Computed values

Q: What does HSE06 give for Ca₂Ba₂Sb₂O (space group I4/mmm)?
A: The calculated E_g (direct) is 0.98 eV, the D_calc is 4.79 g cm⁻³ and the energy relative to competing phases is -45 meV/atom.

Q: What does HSE06 give for Zr₂HfN₄ (space group Pnma)?
A: The calculated E_g (direct) is 1.98 eV.

When ZrNiSn (F-43m) is measured, the smallest direct gap is 1.0 eV (half-Heusler, single crystal, optical reflectivity with Kramers-Kronig analysis) and the band gap is 0.5 eV (half-Heusler, single crystal, angle-resolved photoemission spectroscopy).
Task: estimate the HSE06 result for half-Heusler ZrNiSn (space group F-43m).
Answer: calculated E_g (direct) 1.23 eV and calculated band-gap energy (incl. SOC) 0.59 eV

Task: estimate the HSE06 result for Ge₂TeSe (space group R3m).
Answer: calculated E_g (direct) 0.90 eV

Q: What does HSE06 give for Sn₄GeTe₄Se (space group R3m)?
A: The calculated E_g (direct) is 0.45 eV and the calculated band-gap energy (incl. SOC) is 0.17 eV.

In the lab, MgS (cubic, Fm-3m) shows a density of 2.68 g/cm³ (theoretical density).
Q: What does HSE06 give for zinc-blende magnesium monosulfide?
A: The calculated E_g (direct) is 4.52 eV, the D_calc is 2.06 g cm⁻³ and the energy relative to competing phases is 22 meV/atom.

Task: estimate the r²SCAN result for hexalithium disilicate (space group P4̄2₁m).
Answer: calculated E_g (direct) 5.77 eV

Q: What does HSE06 give for ZnTbSbO (space group P4/nmm) (remark: 4f levels left out)?
A: The calculated E_g (direct) is 1.15 eV and the calculated band-gap energy (incl. SOC) is 0.63 eV.

Task: estimate the r2SCAN+rVV10 result for InSbTe₃ (space group R3m).
Answer: calculated E_g (direct) 0.74 eV

In experiments on Sc2O3 (Ia-3), the band gap is 5.7 eV.
Task: estimate the HSE06 result for Gd2S3-type Sc2O3 (space group Pnma).
Answer: calculated E_g (direct) 3.97 eV

Task: estimate the r²SCAN result for IrLa₂O₆ (space group P2₁/c).
Answer: calculated E_g (direct) 0.87 eV

Task: estimate the HSE06 result for TmOI (space group P4/nmm) (remark: 4f levels left out).
Answer: calculated E_g (direct) 4.64 eV

Q: What does HSE06 give for GaInZnTe₄ (space group I4̄)?
A: The calculated E_g (direct) is 1.80 eV, the D_calc is 5.54 g cm⁻³ and the energy relative to competing phases is 3 meV/atom.

Q: What does HSE06 give for Tl3Mn2F7 (space group I4/mmm)?
A: The calculated E_g (direct) is 3.89 eV.

Q: What does HSE06 give for zircon erbium vanadate (remark: 4f levels left out)?
A: The calculated E_g (direct) is 4.48 eV.

Q: What does r2SCAN+rVV10 give for Cu2ZnSiSeS3 (space group Cm)?
A: The calculated E_g (direct) is 1.46 eV.